Computed values

MACE-MPA-0 (machine-learned potential) predicts that Cu3Au-type NaPb₃ has an atomic volume of 30 Å3/atom. Experimentally, it has a volume of 28.93 Å³/atom (diffraction). SevenNet-l3i5+D3(BJ) (machine-learned potential) predicts that rhombohedral ZnTlInO₄ (space group R3m) has an atomic volume of 14 Å3/atom. MS2 gives rock-salt lithium chloride an atomic volume of 16 Å3/atom. In experiments on LiCl (Fm-3m), the volume is 17.00 Å³/atom (diffraction). vdW-DF gives rhombohedral MgBi₂TiO₆ (space group R3̄) ((0001) in-plane biaxial strain of -3%) an atomic volume of 13 Å3/atom. LDA predicts that rhombohedral PbSiP₂ (space group R3m) has an atomic volume of 25 Å3/atom. PBE predicts that rhombohedral HoFe₆Co₆C₆ (space group R3̄m) has an atomic volume of 9 Å3/atom. SevenNet-l3i5 (machine-learned potential) gives Li2PCl5 (space group I4/m) an atomic volume of 22 Å3/atom. PBE gives orthorhombic AgCaAlAs₂ (space group Pmmm) an atomic volume of 28 Å3/atom.